DFT results

PBE predicts that C₈Ge₂U₉ (space group I4/mmm) has a largest atomic moment of 2.30 μB, a magnetisation of 0.23 T, a size of the spin polarisation at Fermi level of 24 % and a lead of parallel spins over the best other order of 0.0 meV per magnetic atom.
r²SCAN+U gives FO₃V₂ (space group Amm2) a largest atomic moment of 1.46 μB, a magnetisation of 0.56 T and a lead of parallel spins over the best other order of 20 meV per magnetic atom.
PBE0 predicts that charge-disproportionated CaFeO₃ has a largest atomic moment of 3.86 μB and a magnetisation of 0.00 T. As measured, it has an ordered moment of 3.5 μB (for Fe, the larger of two sites' moments, by neutron diffraction).
r2SCAN predicts that GdSi2 (space group Fd-3m) has a largest atomic moment of 7.28 μB, a magnetisation of 1.62 T, a size of the spin polarisation at Fermi level of 12 % and a lead of parallel spins over the best other order of 35 meV per magnetic atom.
r2SCAN gives EuLi₂Sn (space group Fm3̄m) a largest atomic moment of 6.86 μB, a magnetisation of 0.94 T, a size of the spin polarisation at Fermi level of 84 % and a lead of parallel spins over the best other order of 2.5 meV per magnetic atom.
r2SCAN gives As₄CaFe₄Rb (space group P4/mmm) a largest atomic moment of 2.85 μB, a magnetisation of 0.00 T, a size of the spin polarisation at Fermi level of 0.0 % and a lead of parallel spins over the best other order of -163 meV per magnetic atom.
r²SCANh predicts that FeMnNbO₆ (space group R3) has a largest atomic moment of 3.96 μB, a magnetisation of 0.23 T and a lead of parallel spins over the best other order of -88 meV per magnetic atom.
r²SCAN+U gives Cl₃KTi (space group C2/m) a largest atomic moment of 1.51 μB, a magnetisation of 0.00 T and a lead of parallel spins over the best other order of -85 meV per magnetic atom.
r2SCAN predicts that V2FeB2H (space group P4/mbm) has a largest atomic moment of 1.50 μB, a magnetisation of 0.00 T, a size of the spin polarisation at Fermi level of 0.0 % and a lead of parallel spins over the best other order of -1.7 meV per magnetic atom.
PBE gives Heusler Co₂SnTi (space group Fm3̄m) a largest atomic moment of 1.07 μB, a magnetisation of 0.41 T, a size of the spin polarisation at Fermi level of 100 % and a lead of parallel spins over the best other order of 71 meV per magnetic atom. Measurements on it find an ordered moment of 1.03 μB (for Co, Moment per Co) and a saturation moment per atom of 0.482 μB (at 4.2 or 5 K).
r2SCAN predicts that Ce₂Ni₂Sn (space group Immm) has a largest atomic moment of 0.94 μB, a magnetisation of 0.22 T, a size of the spin polarisation at Fermi level of 76 % and a lead of parallel spins over the best other order of 11 meV per magnetic atom.
r2SCAN gives Gd₂Ru₆Zn₁₁ (space group R3̄m) a largest atomic moment of 7.11 μB, a magnetisation of 0.44 T and a size of the spin polarisation at Fermi level of 19 %.
r²SCAN+U predicts that Na2Cr3Si2O8 (space group P4) (remark: the magnetic order is undecided) has a largest atomic moment of 3.14 μB, a magnetisation of 0.25 T and a lead of parallel spins over the best other order of -170 meV per magnetic atom.
PBE gives AsNp₂Te (space group R3̄m) a largest atomic moment of 3.69 μB, a magnetisation of 0.00 T, a size of the spin polarisation at Fermi level of 0.0 % and a lead of parallel spins over the best other order of -4 meV per magnetic atom.
r²SCAN+rVV10 gives Cl₃Pd (space group Immm) (remark: the magnetic order is undecided) a largest atomic moment of 0.18 μB, a magnetisation of 0.02 T and a lead of parallel spins over the best other order of 1 meV per magnetic atom.
r²SCAN+U gives NiO₆Sr₂Ta (space group C2/c) (remark: the magnetic order is undecided) a largest atomic moment of 1.10 μB, a magnetisation of 0.00 T and a lead of parallel spins over the best other order of -1 meV per magnetic atom.
r2SCAN predicts that CoFeGeLi (space group I4̄m2) has a largest atomic moment of 2.78 μB, a magnetisation of 0.00 T, a size of the spin polarisation at Fermi level of 0.0 % and a lead of parallel spins over the best other order of -114 meV per magnetic atom.
PBE gives La₃O₁₂V₄ (space group Pmm2) a largest atomic moment of 0.58 μB, a magnetisation of 0.01 T and a size of the spin polarisation at Fermi level of 1 %.
r²SCAN+U gives Ag₃F₆Ni (space group P1̄) (remark: the magnetic order is undecided) a largest atomic moment of 1.67 μB, a magnetisation of 0.09 T and a lead of parallel spins over the best other order of 0.6 meV per magnetic atom.
r²SCAN+U+rVV10 predicts that Br₂Cl₄MoTl (space group C2) has a largest atomic moment of 2.11 μB, a magnetisation of 0.00 T and a lead of parallel spins over the best other order of -19 meV per magnetic atom.
r2SCAN gives Ca2MnFeSn2 (space group P4/nmm) a largest atomic moment of 4.15 μB, a magnetisation of 0.00 T, a size of the spin polarisation at Fermi level of 0.0 % and a lead of parallel spins over the best other order of -186 meV per magnetic atom.
r²SCAN+U+rVV10 predicts that I₂V (space group Pbcn) has a largest atomic moment of 2.70 μB, a magnetisation of 0.37 T and a lead of parallel spins over the best other order of 5 meV per magnetic atom.
r2SCAN gives Co₁₅Lu₂Mg₂ (space group P3̄m1) a largest atomic moment of 2.06 μB, a magnetisation of 1.14 T, a size of the spin polarisation at Fermi level of 56 % and a lead of parallel spins over the best other order of 61 meV per magnetic atom.
PBE predicts that F₃V (space group R3̄c) has a largest atomic moment of 1.53 μB, a magnetisation of 0.43 T, a size of the spin polarisation at Fermi level of 100 % and a lead of parallel spins over the best other order of 21 meV per magnetic atom.